DFT results

1. Sn₂GeMgO₄, 2D form: PBEsol (remark: doubtful) E_vac − E_VBM 4.64 eV
2. ordered Mg₀.₅Zn₀.₅O (R3̄m, #166), (0001) in-plane biaxial strain of -1.6%: rSCAN calculated band gap Eg 3.22 eV; vs observed: Mg0.5Zn0.5O (alloy, P63mc): band gap = 4.5 eV (film)
3. Fe2MnAlO6 (P4/mmm), at 8 GPa: HSE06 calculated band gap Eg 0.00 eV
4. Nb₃Al₅ (Pmmm, #47): PBEsol formation energy from the elements -0.31 eV per atom
5. TiFeO3 (R3c), at 5 GPa: r2SCAN net magnetization 0.80 μB/atom
6. TaMoC₂ (P3̄m1, #164): SevenNet-l3i5 (machine-learned potential) (remark: without LO-TO splitting) maximum zone-center phonon frequency (no LO-TO splitting) 547 cm⁻¹
7. fcc Pt: AM05 V/N 15.0 Å³ per atom; vs observed: volume = 15.08 Å³/atom (diffraction)
8. MgSn₃O₄ (Cm, #8), +2.4% [001] uniaxial strain: PBE+D3(BJ) (remark: doubtful) cell parameter a 5.176 angstrom
9. Ge₂COS (Cc, #9), (001) in-plane biaxial strain of -0.75%: PBE cell parameter a 9.690 angstrom, lattice constant b 6.450 angstrom, c 5.750 angstrom, ρ 3.798 g/cm³, mean nearest-neighbour distance 1.917 angstrom, minimum distance from C to its nearest neighbors 1.863 angstrom
10. face-centered cubic Cu: LDA compression modulus 201 GPa; vs observed: bulk modulus = 137.8 GPa
11. SrNbO₂Te (P4/mmm, #123): MACE-MPA-0 (machine-learned potential) lowest zone-center optical phonon frequency (negative if imaginary) -297.5 cm⁻¹
12. Li₃CrF₆ (P4̄n2, #118): r2SCAN maximum local spin moment 2.880 Bohr magnetons
13. K₂AuBi (F4̄3m, #216): r2SCAN V/N 28.8 Å³ per atom
14. CoCuSnBi (P3m1, #156), in the unit cell of AuCuSnBi: PBE net magnetization 0.06 μB/atom
15. W2MoGeSi5 (Cm), -3% uniaxial strain along [010]: PBE DOS within ~0.2 eV of EF 0.112 states/eV per atom, energy relative to the unstrained structure 17.48 meV/atom, uniaxial stress (tension positive) -13.61 GPa
16. rutile GeO₂ (P4₂/mnm, #136), biaxially strained by +3% in the (001) plane, cell otherwise fixed: PBE (remark: doubtful) orientationally averaged electronic relative permittivity εr,∞ 4.904, polarization-averaged long-wavelength refractive index 2.214; vs observed: unstrained GeO2 (P42/mnm): electronic permittivity = 4.4 (along c); unstrained GeO2 (crystalline, 6-coordinated Ge, P42/mnm): refractive index = 2.016 (at 589 nm, mean over crystal directions if anisotropic)
17. ordered Ga₀.₅Al₀.₅Sb (P3m1, #156), +1% [11̄00] uniaxial strain: PET-OMat-S+D3(BJ) (machine-learned potential) V/N 29.2 Å³ per atom
18. Tl3PBr6 (Fm-3m): PBE V/N 36.1 Å³ per atom
19. ordered GeZr₀.₅Hf₀.₅O₃ (Amm2, #38): LDA calculated band gap Eg 2.43 eV
20. Ga₃N₂As (P3m1, #156): LDA DOS within ~0.2 eV of EF 0.109 states/eV per atom
21. K₂BaGeO₄ (I4̄, #82): GLLB-SC calculated band gap Eg 6.64 eV
22. CoFe (R3̄m, #166): LDA (remark: doubtful) V/N 9.6 Å³ per atom; vs observed: CoFe (Pm-3m): volume = 11.66 Å³/atom (diffraction)
23. ZrMoCSi (R3m): PET-MAD-S 1.6 (machine-learned potential) elastic modulus C44 106.6 GPa, ν_VRH 0.287, polycrystalline P-wave velocity 6.918 km s⁻¹, transverse acoustic velocity vT in polycrystalline form 3.783 km s⁻¹, Debye temperature ΘD from the average sound velocity 515.6 K
24. ordered Ge₀.₂₅Si₀.₇₅O₂ (P2/m, #10), (010) in-plane biaxial strain of -1%: rigid-ion Morse (force field) V/N 8.5 Å³ per atom